Computed values

Cd3PbSn2S6 (space group #6); DFT (LDA); calculated E_gap 0.41 eV
tetragonal YOF(100) surface, film 5.7 angstroms in thickness; DFT (r2SCAN); calculated E_gap 3.88 eV; vs experimental value: bulk YOF (R-3m): band gap 7.2 eV (powder)
cassiterite (SnO2); DFT (PBEsol); calculated E_gap 0.92 eV; vs experimental value: band gap 3.6 eV (bulk)
Zr2NbCN2 (space group #44); optB88-vdW; calculated E_gap 0.00 eV
Zr2Al(101) surface (space group #140), film 16.9 angstroms in thickness; DFT (r2SCAN); calculated E_gap 0.00 eV; vs experimental value: bulk Zr2Al (phase not stated): band gap 0 eV (metallic, no gap)
Ga2CS(11-20) surface (space group #160), film 3.5 angstroms in thickness; HSE06@PBE; calculated E_gap 2.33 eV
ZrSnS2Se2 (space group #10), atomically thin sheet, 2L; DFT (LDA); calculated E_gap 0.00 eV
CsKS(110) surface (space group #216), film 8.2 angstroms in thickness; HSE06@PBE; calculated E_gap 2.52 eV
PbSnSSe(11-20) surface (space group #156), film 4.1 angstroms in thickness; DFT (PBE); calculated E_gap 1.38 eV
Hf2TiSnS8 (space group #6), atomically thin sheet, 1L nanosheet; DFT (LDA); calculated E_gap 0.54 eV
Al2InB3Sb3As3 (space group Cm); WC; calculated E_gap 0.00 eV
galena (PbS), (001)-oriented surface, film 15.0 angstroms in thickness; DFT (PBE); calculated E_gap 0.87 eV; vs experimental value: bulk PbS (Fm-3m): band gap 0.4 eV (bulk)